How well do first-principles methods describe C3H15Mo3N3S4 (P-1)?

Volume: expt.: 11.07 Å³/atom (173 K, diffraction) | calculated: r2SCAN+rVV10 10.8 Å³/atom